Q: What does HSE give for Sr₃PbTe₄ (strontium lead telluride) (space group Pmmm)?
A: The theoretical band gap is 2.21 eV.

Q: What does SCAN+rVV10 give for ZrHf₂GeO₈ (space group C222)?
A: The theoretical smallest direct gap is 4.551 eV.

Q: What does TM give for n = 3 Ruddlesden–Popper Ti₃Sr₄O₁₀ ((001) biaxial strain, ε = +0.5%)?
A: The volume is 12.8 Å³/atom.

Q: What does r²SCAN give for MgH₄O₂Br₂ (space group C2/m)?
A: The lowest optical phonon at the zone centre (negative if imaginary) is 44.37 cm⁻¹, the mean electronic relative permittivity is 2.519 and the long-wavelength refractive index (mean over directions) is 1.587.

Task: estimate the PET-MAD-S 1.6+D3(BJ) (machine-learned potential) result for GeAsSe (space group Pnna) ((001) biaxial strain, ε = -1.5%).
Answer: volume 25.3 Å³/atom
Measurements on unstrained GeAsSe (Pnna) find a volume of 24.94 Å³/atom (diffraction).

Q: What does HSE give for W3Mn (space group Fm-3m)?
A: The volume is 15.4 Å³/atom.

Task: estimate the r²SCAN result for CdRbSbBr₃Cl₃ (space group P1) (uniaxial [100] strain of +1.6%, laterally clamped).
Answer: theoretical band gap 3.46 eV

Q: What does r²SCAN give for M-type LuTaO4 (space group C2/c) (-0.5% uniaxial strain along [001])?
A: The longest distance from Ta to its first shell of neighbours is 1.940 Å and the mean transverse strain is 0.153 %.

Task: estimate the PET-MAD-S 1.6 (machine-learned potential) result for Sc3AgZn3Si2 (space group P-62m).
Answer: energy of formation -0.61 eV/atom

Task: estimate the r²SCAN result for Ta2WMo (space group P4/mmm).
Answer: resistivity times mean free path, ρλ (in the basal plane) 6.599 10⁻¹⁶ Ω m² and resistivity times mean free path, ρλ (along c) 7.022 10⁻¹⁶ Ω m²

Q: What does HSE give for La₃YAs₄ (lanthanum yttrium arsenide) (space group Cmmm)?
A: The theoretical band gap is 0.00 eV.

Q: What does r²SCAN give for HgAg₂GeS₃Te (space group Cm)?
A: The mean distance from Ag to its 4 nearest neighbours is 2.617 Å.

Task: estimate the GGA-PBEsol result for V₂NbMoC₃ (vanadium niobium molybdenum carbide) (space group R3m).
Answer: bulk modulus 277 GPa

Q: What does HSE give for SrAgLiSi₂ (strontium silver lithium silicide) (space group I4̄m2)?
A: The elastic constant C33 is 90.45 GPa, the elastic constant C44 is 47.00 GPa, the Poisson's ratio (Hill average) is 0.209, the longitudinal speed of sound in a polycrystal is 5.029 km/s, the transverse speed of sound in a polycrystal is 3.051 km/s and the elastic Debye temperature is 368.8 K.

Task: estimate the r²SCAN result for LiCu₂VSe₄ (lithium copper vanadium selenide) (space group P4̄2m).
Answer: energy of formation -0.76 eV/atom

Task: estimate the r²SCAN result for GaAlS2Se (space group Cm) (+1% biaxial strain in the (100) plane, other dimensions held).
Answer: lowest optical phonon at the zone centre (negative if imaginary) 92.06 cm⁻¹, mean electronic relative permittivity 5.220 and long-wavelength refractive index (mean over directions) 2.285